| formula | space group | system | functional | result | experiment |
|---|---|---|---|---|---|
| Nb5Si3 | P63/mcm | - | DFT-PBEsol | D_calc 7.146 g cm⁻³; average nearest-neighbor distance 2.594 Å; cell length a 7.508 Å; lattice constant c 5.224 Å; average Nb-site bond length (first coordination sphere) 2.930 Å | density = 7.05 g/cm³ (hexagonal, stabilized by carbon, nitrogen and boron), a = 7.505, c = 5.227 Å (Mn5Si3 type, Nowotny phase) |
| fluorite TiO2 | - | - | DFT (LDA) | D_calc 4.972 g cm⁻³; average nearest-neighbor distance 2.054 Å; cell length a 4.743 Å; average of the 8 shortest interatomic distances from the Ti site 2.054 Å | TiO2 (phase not stated): density = 4.26 g/cm³ |
| orthorhombic NbTiV2Si4 | Pmmm, no. 47 | - | DFT-PBEsol | D_calc 5.386 g cm⁻³; average nearest-neighbor distance 2.493 Å; cell length a 3.411 Å; unit cell dimension b 4.304 Å; lattice constant c 7.453 Å; average of the 12 shortest interatomic distances from the Nb site 2.750 Å | - |
| BiMnO3 | R3m | - | DFT-PBE | D_calc 7.983 g cm⁻³; average nearest-neighbor distance 2.024 Å; cell length a 5.610 Å; lattice constant c 7.143 Å; average of the 6 shortest interatomic distances from the Mn site 2.019 Å | BiMnO3 (perovskite): density = 8.43 g/cm³ (from unit-cell volume) |
| NbTaC2 | R3m | - | DFT-PBE | D_calc 8.764 g cm⁻³; average nearest-neighbor distance 2.090 Å; cell length a 3.417 Å; lattice constant c 16.75 Å; average of the 4 shortest interatomic distances from the Nb site 2.093 Å | - |
| hexagonal WMoSb2Cl2 | P-6m2, no. 187 | - | rVV10 | D_calc 7.468 g cm⁻³; average nearest-neighbor distance 2.716 Å; cell length a 3.224 Å; lattice constant c 14.68 Å; average of the 3 shortest interatomic distances from the Sb site 2.859 Å | - |
| rocksalt GeC | - | - | r2SCAN+D3(BJ) | D_calc 6.943 g cm⁻³; average nearest-neighbor distance 2.163 Å; cell length a 4.326 Å; min. NN distance for Ge 2.163 Å | - |
| TaRuCo2 | P4/mmm | - | DFT-PBEsol | D_calc 13.25 g cm⁻³; average nearest-neighbor distance 2.604 Å; cell length a 3.696 Å; lattice constant c 3.668 Å; average of the 12 shortest interatomic distances from the Ru site 2.607 Å | - |
| B2 AlRu | Pm-3m, no. 221 | - | DFT (r2SCAN) | D_calc 8.019 g cm⁻³; average nearest-neighbor distance 2.582 Å; cell length a 2.982 Å; average of the 8 shortest interatomic distances from the Ru site 2.582 Å | density = 7.95 g/cm³ (B2), a = 2.992 Å (diffraction) |
| rhombohedral NaInH4 | R-3m, no. 166 | - | DFT-PBEsol | D_calc 3.515 g cm⁻³; average nearest-neighbor distance 2.040 Å; cell length a 3.819 Å; lattice constant c 15.92 Å; average H-site bond length (first coordination sphere) 2.344 Å | - |
| Al3GaO6 | R-3 | R-3 order with 50% unlike pairs | DFT-PBEsol | D_calc 4.618 g cm⁻³; average nearest-neighbor distance 1.871 Å; cell length a 4.835 Å; lattice constant c 26.28 Å | - |
| hexagonal Co2AlCu | P-6m2, no. 187 | - | DFT-PBE | D_calc 7.280 g cm⁻³; average nearest-neighbor distance 2.489 Å; cell length a 2.619 Å; lattice constant c 8.004 Å; average of the 12 shortest interatomic distances from the Al site 2.544 Å | - |
| chalcopyrite BeSiN2 | - | - | DFT-PBE | D_calc 3.190 g cm⁻³; average nearest-neighbor distance 1.760 Å; cell length a 4.074 Å; lattice constant c 8.167 Å; min. NN distance for Be 1.776 Å | BeSiN2 (wurtzite, P63mc): density = 3.12 g/cm³ (pycnometric) |
| Ca2NbSnO6 | Pmm2 | - | DFT-PBE | D_calc 4.662 g cm⁻³; average nearest-neighbor distance 2.088 Å; cell length a 4.073 Å; unit cell dimension b 8.132 Å; lattice constant c 4.170 Å; average of the 5 shortest interatomic distances from the Nb site 2.001 Å | - |
| In2AlN3 | C2/c | - | DFT-PBEsol | D_calc 7.342 g cm⁻³; average nearest-neighbor distance 2.140 Å; cell length a 5.497 Å; unit cell dimension b 9.560 Å; lattice constant c 5.438 Å; interaxial angle β in the conventional cell 109.0 degrees | - |
| rhombohedral BiAlSe3 | R3c, no. 161 | - | DFT-PBE | D_calc 6.085 g cm⁻³; average nearest-neighbor distance 2.627 Å; cell length a 7.055 Å; lattice constant c 17.96 Å; average of the 6 shortest interatomic distances from the Bi site 2.944 Å | - |